{"formula": "cubic SrCa3Cu", "sg": "Pm-3m", "case": "on the lattice of SrCa3Pt", "xc": "GGA-PBEsol", "electron-phonon coupling constant λ": 0.125, "mean free path le of conduction electrons at 300 K [nm]": 16.17}
{"formula": "orthorhombic PtCu", "sg": "Cmcm", "xc": "r²SCAN", "electron-phonon coupling constant λ": 0.289, "mean free path le of conduction electrons at 300 K [nm]": 10.48}
{"formula": "Sc3Ru2Cu", "sg": "Cmmm", "xc": "r²SCAN", "electron-phonon coupling constant λ": 0.167, "mean free path le of conduction electrons at 300 K [nm]": 17.07}
{"formula": "cubic Sc2NiZn", "sg": "Fm-3m", "xc": "r²SCAN", "electron-phonon coupling constant λ": 0.458, "mean free path le of conduction electrons at 300 K [nm]": 4.270}
{"formula": "Ca2PdPtN2", "sg": "Pmmm", "xc": "r²SCAN", "remark": "doubtful", "electron-phonon coupling constant λ": 0.110, "mean free path le of conduction electrons at 300 K [nm]": 26.78}
{"formula": "LaScZn2", "sg": "Fm-3m", "xc": "r²SCAN", "remark": "doubtful", "electron-phonon coupling constant λ": 1.250, "mean free path le of conduction electrons at 300 K [nm]": 1.467}
{"formula": "orthorhombic ZrMoGe4", "sg": "Cmmm", "xc": "GGA-PBEsol", "electron-phonon coupling constant λ": 0.399, "mean free path le of conduction electrons at 300 K [nm]": 7.573}
{"formula": "cubic Pd7Zn", "sg": "Fm-3m", "xc": "r²SCAN", "electron-phonon coupling constant λ": 0.306, "mean free path le of conduction electrons at 300 K [nm]": 7.916}
{"formula": "cubic NiAl2", "sg": "Fm-3m", "xc": "GGA-PBEsol", "electron-phonon coupling constant λ": 0.302, "mean free path le of conduction electrons at 300 K [nm]": 15.04}
{"formula": "orthorhombic WTiSi", "sg": "Pmmn", "case": "on the lattice of WMoSi", "xc": "GGA-PBEsol", "electron-phonon coupling constant λ": 0.561, "mean free path le of conduction electrons at 300 K [nm]": 3.369}
{"formula": "cubic HfIr2Zn", "sg": "Fm-3m", "xc": "r²SCAN", "electron-phonon coupling constant λ": 0.043, "mean free path le of conduction electrons at 300 K [nm]": 75.51}
{"formula": "orthorhombic ReRh2", "sg": "Immm", "xc": "r²SCAN", "electron-phonon coupling constant λ": 0.543, "mean free path le of conduction electrons at 300 K [nm]": 6.639}
{"formula": "orthorhombic VMoN", "sg": "Imma", "case": "on the lattice of TiMoN", "xc": "r²SCAN", "electron-phonon coupling constant λ": 0.549, "mean free path le of conduction electrons at 300 K [nm]": 3.064}
{"formula": "cubic Lu4NO3", "sg": "Pm-3m", "case": "on the lattice of Sc4NO3", "xc": "GGA-PBEsol", "electron-phonon coupling constant λ": 0.440, "mean free path le of conduction electrons at 300 K [nm]": 10.48}
{"formula": "trigonal CoCuIn3", "sg": "P3m1", "case": "+1% biaxial strain in the (11-20) plane", "xc": "GGA-PBEsol", "electron-phonon coupling constant λ": 0.160, "mean free path le of conduction electrons at 300 K [nm]": 15.61}
{"formula": "orthorhombic Ba2NiCu", "sg": "Amm2", "case": "on the lattice of Ba2PtCu", "xc": "GGA-PBEsol", "electron-phonon coupling constant λ": 0.430, "mean free path le of conduction electrons at 300 K [nm]": 4.149}
{"formula": "orthorhombic ZrV2C", "sg": "Cmcm", "xc": "r²SCAN", "electron-phonon coupling constant λ": 0.427, "mean free path le of conduction electrons at 300 K [nm]": 3.632}
{"formula": "rutile-type RuO2", "case": "+2% biaxial strain in the (110) plane", "xc": "GGA-PBEsol", "electron-phonon coupling constant λ": 0.756, "mean free path le of conduction electrons at 300 K [nm]": 4.308}
{"formula": "orthorhombic TaNbTiN3", "sg": "Amm2", "case": "on the lattice of TaNbVN3", "measured": "unstrained TaNbTiN3 (alloy, Fm-3m): electron–phonon coupling constant 0.61 (by McMillan's formula, McMillan formula from Tc and calorimetric Debye temperature)", "xc": "r²SCAN", "electron-phonon coupling constant λ": 0.340, "mean free path le of conduction electrons at 300 K [nm]": 5.076}
{"formula": "orthorhombic TiV2RuN2", "sg": "Imm2", "xc": "GGA-PBEsol", "remark": "doubtful", "electron-phonon coupling constant λ": 0.341, "mean free path le of conduction electrons at 300 K [nm]": 3.037}
{"formula": "orthorhombic NbMoSi2", "sg": "Imm2", "xc": "r²SCAN", "electron-phonon coupling constant λ": 0.565, "mean free path le of conduction electrons at 300 K [nm]": 4.231}
{"formula": "orthorhombic YRhPt", "sg": "Imma", "case": "on the lattice of LaRhPt", "xc": "r²SCAN", "electron-phonon coupling constant λ": 0.701, "mean free path le of conduction electrons at 300 K [nm]": 2.645}